1. TiW7 in P4/mmm: r²SCAN V/N 16 Å³/atom
2. Ru₇Co in No. 225: GGA-PBEsol (remark: without LO-TO splitting) highest-frequency Γ mode without LO–TO splitting 218 cm-1
3. CsCl-type TiCu: DFT-LDA (remark: doubtful) net magnetization 0.3 Bohr magnetons per atom
4. Cu2GaAlS4 in I-4, +1.5% uniaxial strain along [110]: r²SCAN m_e* 0.22 mₑ
5. CsCuAs in C2/m, -1% biaxial strain in the (100) plane: HSE D(E) averaged from about 0.2 eV below to about 0.2 eV above E_F 0.277 states/eV per atom
6. Sc3Ga2N5 in I-4m2, on the lattice of In3Ga2N5: SevenNet-l3i5 (machine-learned potential) VRH shear modulus G 56.09 GPa, Hill-averaged Young's modulus 146.8 GPa, second-order elastic constant C11 223.1 GPa, second-order elastic constant C12 54.78 GPa, second-order elastic constant C13 101.9 GPa, second-order elastic constant C33 190.8 GPa
7. pyrite-type GeN₂, (001) biaxial strain, ε = +0.5%: QSGW theoretical VBM–CBM gap 4.6 eV
8. Al₂Ag₂Co in No. 160, non-spin-polarized: GGA-PBEsol a-axis length 2.810 Å, density ρ 7.434 g/cc, average nearest-neighbor distance 2.606 Å
9. ordered Sn₀.₅Ge₀.₅O₂ in No. 65, (100) biaxial strain, ε = -2.4%: rigid-ion Morse (force field) total energy per atom referenced to zero strain 19.54 meV per atom, direction-averaged in-plane stress σ_ip (positive for tension) -12.81 GPa
10. CuCo₄Ti in No. 216: SevenNet-l3i5 (machine-learned potential) VRH shear modulus G 72.80 GPa, Hill-averaged Young's modulus 188.9 GPa, second-order elastic constant C11 236.8 GPa, second-order elastic constant C12 114.9 GPa, second-order elastic constant C44 82.00 GPa, Voigt-Reuss-Hill Poisson ratio ν_VRH 0.297
11. ZnIn₂SiO₄ in No. 12, (001) biaxial strain, ε = +3%: r²SCAN V/N 13 Å³/atom
12. Ir5Ni7 in P3m1: SevenNet-0 (machine-learned potential) second-order elastic constant C44 58.96 GPa, Voigt-Reuss-Hill Poisson ratio ν_VRH 0.376, speed of sound (longitudinal, polycrystalline) 4.893 km/s, transverse wave speed c_T in a polycrystalline solid 2.184 km/s, Debye temperature from elastic constants 314.9 K
13. NiCoW₂Si₂ in No. 166: AM05 D(E) averaged from about 0.2 eV below to about 0.2 eV above E_F 0.752 states/eV per atom
14. Bi₂Hf₆P in No. 189: revTPSS ΔE_f -0.5 eV/atom
15. PtSnHfTe₆ in No. 156, pressure: 1.5 GPa: rev-vdW-DF2 D(E) averaged from about 0.2 eV below to about 0.2 eV above E_F 0.456 states/eV per atom
16. Co₂CuFeLa₄Ge₈ in No. 8, pressure: 7.5 GPa: optB88-vdW D(E) averaged from about 0.4 eV below to about 0.4 eV above E_F 0.555 states/eV per atom
17. Sn₂Cu₃Pd₄ in No. 12: vdW-DF-cx theoretical VBM–CBM gap 0.0 eV
18. Ni₃Cr in No. 47: TM (remark: doubtful) ΔE_f 0.0 eV/atom
19. Ti2Te3 in R-3, -3% biaxial strain in the (10-10) plane: PET-OMat-S (machine-learned potential) total energy per atom referenced to zero strain 14.00 meV per atom, direction-averaged in-plane stress σ_ip (positive for tension) -3.070 GPa
20. PtIn2 in I4/mcm: DFT-LDA (remark: doubtful: it includes the strain energy of another functional's geometry) ΔE_f -0.4 eV/atom
21. Al₆PtCoNb₄ in No. 164: r²SCAN V/N 15 Å³/atom
22. KAsH₄ in No. 5, same cell size and shape as RbAsH₄: HSE theoretical E_g^dir 3.238 eV
23. MoTaN in No. 129, pressure: 6 GPa: BEEF-vdW V/N 12 Å³/atom; vs measured: MoTaN (P4/nmm) at ambient pressure: volume = 12.34 Å³/atom (diffraction)
24. ordered In₀.₆Al₀.₄P₀.₆As₀.₄ in No. 160, (0001) biaxial strain, ε = -2.4%: r²SCAN V/N 24 Å³/atom
25. ordered Mg₂Sn₀.₅Si₀.₅O₄ in No. 156, +2% uniaxial deformation along [11̄00]: rigid-ion Morse (force field) total energy per atom referenced to zero strain -1.110 meV per atom, uniaxial tensile stress (negative in compression) -1.582 GPa
26. Ga4TaNb3O16 in C2, -1.2% uniaxial strain along [001]: rMS-RPBEl theoretical E_g^dir 3.642 eV
27. Na2ZnSiS4 in I-4, at 2 GPa: HSE m_e* 0.29 mₑ
28. ZnAlSbSe in R3m: GGA-PBEsol ΔE_f -0.4 eV/atom
29. ZnPb₂S₂Se in No. 36: GW (G0W0@r2SCAN) theoretical VBM–CBM gap 1.5 eV
30. LuSr₂SbO₆ in No. 12: r²SCAN density ρ 6.823 g/cc, average nearest-neighbor distance 2.115 Å, a-axis length 10.00 Å, unit cell dimension b 5.799 Å, lattice constant c 5.836 Å, β angle of the conventional unit cell 125.2 degrees; vs measured: LuSr2SbO6 (cubic, Fm-3m): density = 6.9 g/cm³
31. Hf₃Ge₂ in No. 127, pressure: 10 GPa: GGA-PBEsol V/N 17 Å³/atom
32. galena (PbS) in No. 225, (110) biaxial strain, ε = +1%: GGA-PBEsol lowest zone-center optical phonon frequency (negative if imaginary) 48.79 cm-1